{"compound": "Ga2Al4P3As3", "space_group": "P3m1, #156", "system": "Hg_Al (site 4 of 4), 1 in 16", "method": "HSE06", "theoretical widest gap in the density of states around EF [eV]": 1.812, "theoretical electronic gap between occupied and empty levels [eV]": 0.000}
{"compound": "LaTaO4", "space_group": "Cmc21, #36", "system": "Nb_La, 1 in 4", "method": "PBEsol", "theoretical widest gap in the density of states around EF [eV]": 3.284, "theoretical electronic gap between occupied and empty levels [eV]": 0.000}
{"compound": "Bi2O2Se", "space_group": "I4/mmm, #139", "system": "Si_Se, 1 in 5", "method": "HISS", "theoretical widest gap in the density of states around EF [eV]": 0.665, "theoretical electronic gap between occupied and empty levels [eV]": 0.665, "total magnetization of the cell [μB]": 2, "max. atomic spin moment ms [μB]": 0.991}
{"compound": "skippenite (Bi2Se2Te)", "system": "Lu_Bi, 7.14% Lu", "method": "HISS+SOC", "remark": "doubtful: the result may have an error that comes from the set-up or the analysis", "theoretical widest gap in the density of states around EF [eV]": 0.751, "lab value": "undoped Bi2Se2Te (alloy, R-3m): band gap = 0.25 eV (ARPES at 10-80 K)"}
{"compound": "Ca3ScCoO6", "space_group": "R-3c", "system": "Mg substituting for Co, 1 in 4", "method": "EV93", "remark": "doubtful", "theoretical widest gap in the density of states around EF [eV]": 1.557}
{"compound": "In3Ga3S2Se4", "space_group": "P3m1, #156", "method": "HISS", "theoretical widest gap in the density of states around EF [eV]": 1.220, "theoretical electronic gap between occupied and empty levels [eV]": 1.220}
{"compound": "CsLiHgTe2", "space_group": "I-4m2, #119", "system": "Mn_Li, 1 in 5", "method": "HSE06", "remark": "doubtful: the moment doesn't fit the electron count, so bands are partly filled on this k-mesh", "theoretical widest gap in the density of states around EF [eV]": 1.135, "theoretical electronic gap between occupied and empty levels [eV]": 0.000, "total magnetization of the cell [μB]": 4.504, "max. atomic spin moment ms [μB]": 4.472}
{"compound": "CoCuF6", "space_group": "C2/m, #12", "system": "Ag_Cu, 1 in 4", "method": "HSE06", "remark": "doubtful: the run may have ended in a false, metastable or unconverged electronic or spin state", "theoretical widest gap in the density of states around EF [eV]": 2.562, "theoretical electronic gap between occupied and empty levels [eV]": 2.562, "total magnetization of the cell [μB]": 18}
{"compound": "CaTi2O4-type MgCr2O4", "method": "r2SCAN", "remark": "not the ground state", "theoretical widest gap in the density of states around EF [eV]": 1.518, "theoretical electronic gap between occupied and empty levels [eV]": 1.518, "lab value": "MgCr2O4 (Fd-3m): band gap = 3.1 eV (nanostructure)"}
{"compound": "ordered Sc0.75Al0.25N", "space_group": "P2/m, #10", "method": "HSE06", "theoretical widest gap in the density of states around EF [eV]": 1.272, "theoretical electronic gap between occupied and empty levels [eV]": 1.272}
{"compound": "InAl4P2As3", "space_group": "I-4m2, #119", "system": "Ti_In, 1 in 5", "method": "r2SCAN+rVV10", "theoretical widest gap in the density of states around EF [eV]": 0.785, "theoretical electronic gap between occupied and empty levels [eV]": 0.785}
{"compound": "Bi2SiO5", "space_group": "Cmc21", "system": "Ge substituting for Bi, 1 in 8", "method": "HSE06", "theoretical widest gap in the density of states around EF [eV]": 2.134, "theoretical electronic gap between occupied and empty levels [eV]": 2.134, "total magnetization of the cell [μB]": 1, "max. atomic spin moment ms [μB]": 0.182}